Calculated properties

We ran WC on monoclinic BeZnS2(11-20) surface (Cm, No. 8) (7.2 Å thick film) and found that its electron affinity χ is 3.08 eV.
We ran DFT-HSE06 on orthorhombic Cs2AgNbS4(010) surface (Fddd, No. 70) (17.6 Å thick film) and found that its electron affinity χ is 2.64 eV.
When orthorhombic CdHg2Se2Te(110) surface (Cmc2_1, No. 36) (6.6 Å thick film) is calculated with SOGGA, the electron affinity χ is 4.15 eV.
When orthorhombic ZrSe2(100) surface (Pca2_1, No. 29) (10.0 Å thick film) is calculated with rev-vdW-DF2, the electron affinity χ is 3.56 eV. Experiment gives ZrSe2 (P-3m1) an electron affinity of 5.02 eV ((001) face, photoemission threshold minus known band gap).
We ran DFT-r2SCAN on cubic K2GeF6(110) surface (Fm-3m, No. 225) (11.6 Å thick film) and found that its electron affinity χ is 1.81 eV.
When rhombohedral CaZnSbH(11-20) surface (R3m, No. 160) (4.3 Å thick film) is calculated with DFT-PBEsol, the electron affinity χ is 2.84 eV.
We ran PBEsol+D3(BJ) on the (110) surface of B2PAs (I-42d) (11.5 Å film) and found that its electron affinity χ is 5.04 eV.
When orthorhombic ScBiO3(100) surface (Pnma, No. 62) (8.8 Å thick film) is calculated with DFT-r2SCAN, the electron affinity χ is 3.16 eV.
We ran DFT-r2SCAN on monoclinic InGa2P3(100) surface (C2, No. 5) (5.9 Å thick film) and found that its electron affinity χ is 4.60 eV.
When rhombohedral CuInO3(11-20) surface (R3m, No. 160) (5.1 Å thick film) is calculated with DFT-HSE06, the electron affinity χ is 5.27 eV.
When monoclinic KAuCdS2(010) surface (P2/c, No. 13) (21.4 Å thick film) is calculated with HISS, the electron affinity χ is 2.37 eV.
We ran DFT-r2SCAN on monoclinic YbTaO4(010) surface (P2/c, No. 13) (10.7 Å thick film) (remark: 4f levels left out) and found that its electron affinity χ is 3.41 eV.